First-principles data

Compound  Space group  System  Method  Remark  Result  experiment
BeCdSi2As4  I-4  -  r²SCAN+rVV10  -  mean atomic volume 21 Å^3/atom  -
ZnSnAs$_{2}$  P$\bar{4}$m2  -  r2SCAN  -  mean atomic volume 25 Å^3/atom  ZnSnAs2 (I-42d): volume = 25.04 Å³/atom (diffraction)
Sc$_{2}$TcPd  P4/mmm  -  r2SCAN  the magnetic order is undecided  magnetic moment per atom 0.0 μ_B/atom  -
Lu4NH4  P-3m1  -  r²SCAN+rVV10  -  magnetic moment per atom 0.0 μ_B/atom  -
DyMoB$_{4}$  Pbam  -  r2SCAN  -  direction-averaged CLTE at 300 K (full QHA with r2SCAN) 5.3 ppm/K; absolute ratio of negative- to positive-Grüneisen mode contributions to thermal expansion at 300 K, calculated with r²SCAN 0.0 %  -
RbGeI$_{3}$  R$\bar{3}$c  temperature: 300  PET-OMAD, anharmonic (SCPH), at 300 K (on a structure that the potential relaxed and DFT didn't)  -  volume at 300 K from SCPH with a machine-learned potential 40.46 Å^3/atom  RbGeI3 (Pm-3m): volume = 43.07 Å³/atom (diffraction)
Na$_{2}$BaP$_{2}$  I4/mmm  -  r2SCAN  -  hole effective mass in the lightest direction 0.39 mₑ; m$_{h}$* along the heaviest direction 3.22 mₑ; density of states effective mass of holes m$_{dh}$ 2.33 mₑ; VB1–VB2 splitting at the VBM 1.29 eV; minimum energy spacing between the highest and second-highest valence bands near the band edge 0.93 eV; splitting between the spin-up and spin-down valence band maxima 0.00 eV  -
BiSbO$_{3}$  P2$_{1}$/c  -  PBEsol  -  mean atomic volume 17 Å^3/atom  -